Computed values

| Compound | Symmetry | Case | experiment | Functional | Result |
|---|---|---|---|---|---|
| orthorhombic Ag3PSe4 | Pmn21, orthorhombic | - | - | r2SCAN+rVV10 | net magnetic moment μ 0.00 μB/atom |
| CaAg4Ga2 | P42/mnm | - | - | derived from r2SCAN and from the RPA on the volume (on r2SCAN's orbitals) | RPA-induced shrinkage 0.8 % |
| β-Li3PO4 | - | - | - | r2SCAN | bulk modulus B0 77 GPa |
| orthorhombic MgMo2O5(023) slab | Cmcm, orthorhombic | - | - | r2SCAN | γ_surf 0.71 J/m2 |
| monoclinic K2SiTe4 | P21/c, monoclinic | - | - | HSEsol | net magnetic moment μ 0.00 μB/atom |
| Tl2Te3 | C2/c | - | band gap = 0.7 eV (single crystal, conductivity and Hall effect) | r2SCAN | theoretical energy gap 0.88 eV |
| orthorhombic Mn3B | Pnma, orthorhombic | - | - | r2SCAN | net magnetic moment μ 0.00 μB/atom |
| rhombohedral ordered ZnTe0.5Se0.5 | R3m, rhombohedral | - | ZnTe0.5Se0.5 (alloy, F-43m): band gap = 2.3 eV | HSE06 | theoretical min. direct gap 1.51 eV; theoretical band gap with SOC 1.22 eV |
| rhombohedral Ti3PtN | R-3c, rhombohedral | - | - | r2SCAN | E_form -1.36 eV atom⁻¹ |
| monoclinic Hg2InBi5(100) slab | Cm, monoclinic | - | - | r2SCAN+rVV10 | γ_surf 0.45 J/m2 |
| B2 TiCo | - | - | - | OFR2 | volumetric mass density 6.67 g/cm^3; density of states at the Fermi level 0.66 per eV per atom |
| HgAl2S4 | Fd-3m | - | - | r2SCAN | E_form -0.97 eV atom⁻¹ |
| rock-salt CsF | Fm-3m | no spin | CsF (Fm-3m): density = 4.64 g/cm³ (single crystal), cohesive energy = 3.6 eV per atom (from formation heats) | r2SCAN | volumetric mass density 4.64 g/cm^3; crystal binding energy relative to isolated atoms 3.63 eV atom⁻¹ |
| BaCd2Cl6 | P-31m | - | - | AFQMC on cohesion (against r2SCAN+rVV10) | auxiliary-field quantum Monte Carlo correction to the cohesive energy -0.10 eV atom⁻¹ |
| trigonal Li2ZrN2 | P-3m1, trigonal | - | - | HSE06 | theoretical energy gap 2.77 eV |
| trigonal LiAsTeO6(0001) slab | P312, trigonal | - | - | r2SCAN | ionization energy 7.91 eV |
| rhombohedral ordered Hg0.5Zn0.5Se0.5S0.5 | R3m, rhombohedral | - | - | AFQMC on cohesion (against r2SCAN+rVV10) | auxiliary-field quantum Monte Carlo correction to the cohesive energy -0.13 eV atom⁻¹ |
| Heusler Ni2MnSb(331) slab | Fm-3m, cubic | - | - | r2SCAN | γ_surf 1.16 J/m2 |
| cubic LuCu6O8 | Fm-3m, cubic | - | - | r2SCAN+U | theoretical min. direct gap 0.39 eV |
| orthorhombic Al2Te2Se | Imm2, orthorhombic | - | - | DD-r2SCANH with spin-orbit coupling | Eg^dir − Eg (DD-r2SCANH) 0.08 eV |
| tetragonal MgGa | I41/a, tetragonal | - | - | PBEsol | bulk modulus B0 54 GPa |
| Sr3CaCl4F4 | P4mm | - | - | r2SCAN | bulk modulus B0 55 GPa |
| RbAg2FeV2O8 | P-3 | - | - | r2SCAN+U | real-space periodicity of the spiral magnetic order 8 angstrom; angle away from parallel or antiparallel alignment for the spiral's nearest rotating spins 60 deg; spin-spiral twist rate q 455 ° per nm |
| FeVO4 | Cmcm | - | volume = 11.86 Å³/atom (diffraction) | r2SCAN | average volume per atom 11.8 Å3/atom |